compound	symmetry	method	result	experiment
CsCl-type YbIn	-	r2SCAN meta-GGA	dω/dP of the highest-frequency phonon 4.1 cm-1/GPa; γ$_i$ of the highest-frequency mode 1.70; lowest Grüneisen parameter among modes from 50 cm-1 upward 1.7; bulk modulus of elasticity 47 GPa	-
Sc$_3$Co$_2$Si$_3$	Cmcm, #63	r2SCAN meta-GGA	dω/dP of the highest-frequency phonon 4.1 cm-1/GPa; γ$_i$ of the highest-frequency mode 1.26; lowest Grüneisen parameter among modes from 50 cm-1 upward 0.1; bulk modulus of elasticity 126 GPa	-
MnCo$_2$Al$_3$	P4/mmm, #123	r2SCAN meta-GGA	dω/dP of the highest-frequency phonon 3.4 cm-1/GPa; γ$_i$ of the highest-frequency mode 1.05; lowest Grüneisen parameter among modes from 50 cm-1 upward 1.05; bulk modulus of elasticity 129 GPa	-
BiSbTe$_3$	P2/m, #10	r2SCAN+rVV10	dω/dP of the highest-frequency phonon 2.1 cm-1/GPa; γ$_i$ of the highest-frequency mode 0.40; lowest Grüneisen parameter among modes from 50 cm-1 upward 0.2; bulk modulus of elasticity 28 GPa	-
orthorhombic MnFeP	-	r2SCAN meta-GGA	dω/dP of the highest-frequency phonon 3.9 cm-1/GPa; γ$_i$ of the highest-frequency mode 1.63; lowest Grüneisen parameter among modes from 50 cm-1 upward 0.76; bulk modulus of elasticity 181 GPa	-
pyrite-type lead dioxide	-	r2SCAN meta-GGA	dω/dP of the highest-frequency phonon 5.9 cm-1/GPa; γ$_i$ of the highest-frequency mode 1.71; lowest Grüneisen parameter among modes from 50 cm-1 upward 0.2; bulk modulus of elasticity 161 GPa	PbO2 (rutile type, P42/mnm): bulk modulus 175 GPa
V$_{23}$C$_6$	Fm-3m, #225	r2SCAN meta-GGA	dω/dP of the highest-frequency phonon 4.4 cm-1/GPa; γ$_i$ of the highest-frequency mode 1.77; bulk modulus of elasticity 240 GPa	-
Ca$_3$FeRhO$_6$	R-3c, #167	r2SCAN+U	dω/dP of the highest-frequency phonon 4.6 cm-1/GPa; γ$_i$ of the highest-frequency mode 0.95; lowest Grüneisen parameter among modes from 50 cm-1 upward 0.85; bulk modulus of elasticity 136 GPa	-
OII-hafnium oxide	-	r2SCAN meta-GGA	dω/dP of the highest-frequency phonon 3.0 cm-1/GPa; γ$_i$ of the highest-frequency mode 1.06; bulk modulus of elasticity 248 GPa	bulk modulus 340 GPa (PbCl2 type)
Ba$_2$Mg$_3$Si$_4$	C2/m, #12	r2SCAN meta-GGA	dω/dP of the highest-frequency phonon 10.5 cm-1/GPa; γ$_i$ of the highest-frequency mode 1.41; lowest Grüneisen parameter among modes from 50 cm-1 upward 0.81; bulk modulus of elasticity 53 GPa	-
BaSrTa$_2$O$_7$	Immm, #71	r2SCAN meta-GGA	dω/dP of the highest-frequency phonon 4.7 cm-1/GPa; γ$_i$ of the highest-frequency mode 0.66; lowest Grüneisen parameter among modes from 50 cm-1 upward 0.15; bulk modulus of elasticity 122 GPa	-
Ti$_2$B$_3$	Cmcm, #63	r2SCAN meta-GGA	dω/dP of the highest-frequency phonon 4.6 cm-1/GPa; γ$_i$ of the highest-frequency mode 1.24; lowest Grüneisen parameter among modes from 50 cm-1 upward 0.96; bulk modulus of elasticity 239 GPa	-
stannite Ag$_2$ZnSnTe$_4$	-	r2SCAN+rVV10	dω/dP of the highest-frequency phonon 5.2 cm-1/GPa; γ$_i$ of the highest-frequency mode 1.26; lowest Grüneisen parameter among modes from 50 cm-1 upward -0.8; bulk modulus of elasticity 47 GPa	-
zincblende Ge$_{0.5}$Si$_{0.5}$	-	r2SCAN meta-GGA	dω/dP of the highest-frequency phonon 4.8 cm-1/GPa; γ$_i$ of the highest-frequency mode 0.97; lowest Grüneisen parameter among modes from 50 cm-1 upward 0.97; bulk modulus of elasticity 84 GPa	-
CaP$_2$N$_4$	Cc, #9	r2SCAN meta-GGA	dω/dP of the highest-frequency phonon 6.4 cm-1/GPa; γ$_i$ of the highest-frequency mode 0.58; lowest Grüneisen parameter among modes from 50 cm-1 upward 0.12; bulk modulus of elasticity 112 GPa	-
Nb$_3$VS$_6$	P6$_3$22, #182	r2SCAN meta-GGA	dω/dP of the highest-frequency phonon 4.2 cm-1/GPa; γ$_i$ of the highest-frequency mode 0.98; lowest Grüneisen parameter among modes from 50 cm-1 upward 0.43; bulk modulus of elasticity 97 GPa	-
lithium arsenide	P6$_3$/mmc, #194	r2SCAN meta-GGA	dω/dP of the highest-frequency phonon 13.8 cm-1/GPa; γ$_i$ of the highest-frequency mode 1.07; lowest Grüneisen parameter among modes from 50 cm-1 upward -0.49; bulk modulus of elasticity 37 GPa	-
RhIn3	P42/mnm	r2SCAN meta-GGA	dω/dP of the highest-frequency phonon 4.4 cm-1/GPa; γ$_i$ of the highest-frequency mode 1.65; lowest Grüneisen parameter among modes from 50 cm-1 upward 0.2; bulk modulus of elasticity 87 GPa	-
PdTiF$_6$	R-3, #148	r2SCAN meta-GGA	dω/dP of the highest-frequency phonon -1.5 cm-1/GPa; γ$_i$ of the highest-frequency mode -0.04; lowest Grüneisen parameter among modes from 50 cm-1 upward -0.2; bulk modulus of elasticity 18 GPa	-
Bi2Ir2O7	Fd-3m	r2SCAN meta-GGA	dω/dP of the highest-frequency phonon 5.3 cm-1/GPa; γ$_i$ of the highest-frequency mode 1.67; lowest Grüneisen parameter among modes from 50 cm-1 upward 0.73; bulk modulus of elasticity 205 GPa	-
Ca$_2$Pt$_3$O$_8$	R-3m, #166	r2SCAN meta-GGA	dω/dP of the highest-frequency phonon 5.1 cm-1/GPa; γ$_i$ of the highest-frequency mode 1.07; lowest Grüneisen parameter among modes from 50 cm-1 upward -0.4; bulk modulus of elasticity 130 GPa	-
Ti5CuSb2	I4/mcm	r2SCAN meta-GGA	dω/dP of the highest-frequency phonon 4.5 cm-1/GPa; γ$_i$ of the highest-frequency mode 1.55; lowest Grüneisen parameter among modes from 50 cm-1 upward -0.5; bulk modulus of elasticity 121 GPa	-
eta-TiNi$_3$	-	r2SCAN meta-GGA	dω/dP of the highest-frequency phonon 3.1 cm-1/GPa; γ$_i$ of the highest-frequency mode 2.20; lowest Grüneisen parameter among modes from 50 cm-1 upward 1.3; bulk modulus of elasticity 214 GPa	-
Mo$_2$Ga$_2$C	P6$_3$/mmc, #194	r2SCAN meta-GGA	dω/dP of the highest-frequency phonon 4.8 cm-1/GPa; γ$_i$ of the highest-frequency mode 1.30; lowest Grüneisen parameter among modes from 50 cm-1 upward 0.32; bulk modulus of elasticity 166 GPa	bulk modulus 139 GPa (synchrotron X-ray diffraction in a diamond anvil cell)
BaPtGe	P2$_1$3, #198	r2SCAN meta-GGA	dω/dP of the highest-frequency phonon 6.2 cm-1/GPa; γ$_i$ of the highest-frequency mode 1.95; lowest Grüneisen parameter among modes from 50 cm-1 upward -0.3; bulk modulus of elasticity 73 GPa	-
Sr$_2$Mn$_2$O$_5$	Pbam, #55	r2SCAN+U	dω/dP of the highest-frequency phonon 5.8 cm-1/GPa; γ$_i$ of the highest-frequency mode 1.06; lowest Grüneisen parameter among modes from 50 cm-1 upward 0.58; bulk modulus of elasticity 119 GPa	-
CuAlSnS$_4$	Imma, #74	r2SCAN meta-GGA	dω/dP of the highest-frequency phonon 6.7 cm-1/GPa; γ$_i$ of the highest-frequency mode 1.49; lowest Grüneisen parameter among modes from 50 cm-1 upward -0.2; bulk modulus of elasticity 87 GPa	-
SnMoF$_6$	C2/m, #12	r2SCAN+U	dω/dP of the highest-frequency phonon 3.3 cm-1/GPa; γ$_i$ of the highest-frequency mode 0.06; lowest Grüneisen parameter among modes from 50 cm-1 upward -0.6; bulk modulus of elasticity 10 GPa	-
bismuth orthoborate	P2$_1$/c, #14	r2SCAN meta-GGA	dω/dP of the highest-frequency phonon 6.2 cm-1/GPa; γ$_i$ of the highest-frequency mode 0.30; bulk modulus of elasticity 61 GPa	-
SrNb$_2$F$_{11}$	Ibam, #72	r2SCAN meta-GGA	dω/dP of the highest-frequency phonon 8.0 cm-1/GPa; γ$_i$ of the highest-frequency mode 0.70; lowest Grüneisen parameter among modes from 50 cm-1 upward -6.8; bulk modulus of elasticity 56 GPa	-
cesium magnesium hexacyanoferrate(II)	Fm-3m, #225	r2SCAN meta-GGA	dω/dP of the highest-frequency phonon 12.1 cm-1/GPa; γ$_i$ of the highest-frequency mode 0.30; lowest Grüneisen parameter among modes from 50 cm-1 upward -0.62; bulk modulus of elasticity 55 GPa	-
LiNbO3-type magnesium titanate	-	r2SCAN meta-GGA	dω/dP of the highest-frequency phonon 3.5 cm-1/GPa; γ$_i$ of the highest-frequency mode 0.76; lowest Grüneisen parameter among modes from 50 cm-1 upward 0.45; bulk modulus of elasticity 175 GPa	MgTiO3 (R-3): bulk modulus 161 GPa (single crystal, high-pressure single-crystal X-ray diffraction)